Computed values

[DFT (r2SCAN)] magnesium silicofluoride (MgSiF6) [P-31c]: cell volume per atom = 11 Å^3/atom
[DFT-PBE] CeBC3 [Cmmm]: cell volume per atom = 11 Å^3/atom
[r²SCAN+U+rVV10] NiCl2 [Pnnm]: cell volume per atom = 19 Å^3/atom; vs lab value: NiCl2 (R-3m): volume = 20.31 Å³/atom (diffraction)
[DFT (r2SCAN)] LiLaTi2O6 [R32]: cell volume per atom = 11 Å^3/atom
[DFT (r2SCAN)] La4C [P31m]: cell volume per atom = 31 Å^3/atom
[DFT (r2SCAN)] NiCrVO5 [C2/c]: cell volume per atom = 12 Å^3/atom
[DFT (r2SCAN)] AlSiO2(PO4) [I222]: cell volume per atom = 19 Å^3/atom
[DFT-PBE] thallium bismuth diselenide (TlBiSe2) [R-3m]: cell volume per atom = 33 Å^3/atom
[DFT (LDA)] Ti6InPbN [P4mm]: cell volume per atom = 15 Å^3/atom
[r²SCAN+rVV10] Ba2SrTl [I4/m]: cell volume per atom = 45 Å^3/atom
[r²SCAN+rVV10] CsCu2I3 [F-43m]: cell volume per atom = 37 Å^3/atom; vs lab value: CsCu2I3 (Cmcm): volume = 35.30 Å³/atom (diffraction)
[r²SCAN+rVV10] Ag2S4O13 [C2]: cell volume per atom = 14 Å^3/atom